Crystal & Symmetry & Case & Theory & Calculated E$_{gap}$ [eV] & experiment \\
\hline
hexagonal Fe$_{3}$Sn & P6$_{3}$/mmc & (0001) surface, film 6.4 angstroms in thickness & DFT-PBEsol & 0.00 & - \\
tetragonal LiBGeO$_{4}$ & I$\bar{4}$ & (100) surface, film 6.8 angstroms in thickness & DFT-r2SCAN & 3.13 & - \\
Nb5CN4 & I4/m & (110) surface, 9.9 Å film & DFT-PBE & 0.00 & - \\
orthorhombic HfZrNbN$_{3}$ & Fmm2 & - & DFT (LDA) & 0.00 & - \\
tetragonal B$_{2}$PN & P$\bar{4}$m2 & - & GW (G0W0@PBE) & 1.27 & - \\
orthorhombic SrCaFe$_{4}$As$_{4}$ & Cmmm & - & DFT-PBE & 0.00 & - \\
Al2PAs & R3m & (11-20) surface, 6.0 Å film & HSEsol & 0.97 & - \\
w-BN & P63mc & - & HSE06@PBE & 6.58 & BN (hexagonal layered, P63/mmc): band gap = 6.08 eV (two-photon excitation spectroscopy) \\